Crystal & Space group & System & Theory & Elastic Debye temperature θ$_{D}$ [K] & lab value \\
\hline
AlN (aluminum nitride) & - & - & DFT-r2SCAN & 963.8 & Debye temperature 950 K \\
Pt$_{2}$CuIn intermetallic & P4/mmm, tetragonal & - & DFT-PBEsol & 287.7 & - \\
infinite-layer CuCaO$_{2}$ & - & - & DFT-PBEsol & 556.8 & - \\
Mg2TiSiO6 & R3 & - & DFT (LDA) & 822.2 & - \\
cesium gold selenide (CsAu$_{3}$Se$_{2}$) & P$\bar{3}$m1, trigonal & - & DFT-PBEsol & 94.04 & - \\
Ti$_{2}$CN & P4/mmm, tetragonal & in the Zr$_{2}$CN lattice & DFT-PBE & 627.0 & - \\
Ga3AlAs3Sb & Pm & - & GFN1-xTB (tight binding) & 248.5 & - \\
Li2GeMoO6 & R-3 & - & DFT-PBEsol & 732.9 & - \\
ferrite (iron) & - & - & DFT-PBE & 476.6 & Debye temperature 477 K (calorimetric, limit T to 0 K) \\
Cd$_{2}$SiMoO$_{7}$ & Cm, monoclinic & - & DFT-PBEsol & 351.3 & - \\
ordered In$_{0.75}$Ga$_{0.25}$As$_{0.25}$Sb$_{0.75}$ & Pmm2, orthorhombic & - & PET-MAD-S 1.6 (machine-learned potential) & 217.0 & - \\
strontium lead oxide (SrPbO$_{2}$) & P4/mmm, tetragonal & - & DFT-PBE & 321.1 & - \\
ordered Cd$_{0.8}$Hg$_{0.2}$Se & P6$_{3}$mc, hexagonal & - & Stillinger-Weber (force field) & 233.3 & - \\
indium sodium sulfide (InNaS) & P4/mmm, tetragonal & - & DFT (LDA) & 241.8 & - \\
titanium niobium boride (TiNbB$_{2}$) & P4/mmm, tetragonal & - & DFT-PBE & 677.6 & - \\
ZnSnSeTe & P4/mmm, tetragonal & - & DFT (LDA) & 236.4 & - \\
AuAg intermetallic & P$\bar{6}$m2, hexagonal & - & PET-OMAD-S (machine-learned potential) & 203.6 & - \\
GeCoSi & F$\bar{4}$3m, cubic & - & DFT-PBEsol & 397.0 & - \\
omeiite (OsAs$_{2}$) & Pnnm, orthorhombic & - & RPBE & 410.9 & - \\
L10 AuCu & P4/mmm & - & DFT-PBE & 214.7 & - \\
Co & Fm-3m & - & DFT-PBE & 509.6 & Debye temperature 410 K (cubic) \\
2H-silicon & - & - & DFT-PBEsol & 616.1 & Si (diamond, Fd-3m): Debye temperature 625 K (mean value) \\
calcium vanadium oxide (Ca$_{3}$VO$_{4}$) & Pm$\bar{3}$m, cubic & - & DFT-r2SCAN & 680.5 & - \\
platinum manganese silicide (PtMnSi) & F$\bar{4}$3m, cubic & - & DFT-PBE & 232.3 & PtMnSi (orthorhombic TiNiSi-type, Pnma): Debye temperature 314 K (calorimetric, relaxation calorimetry) \\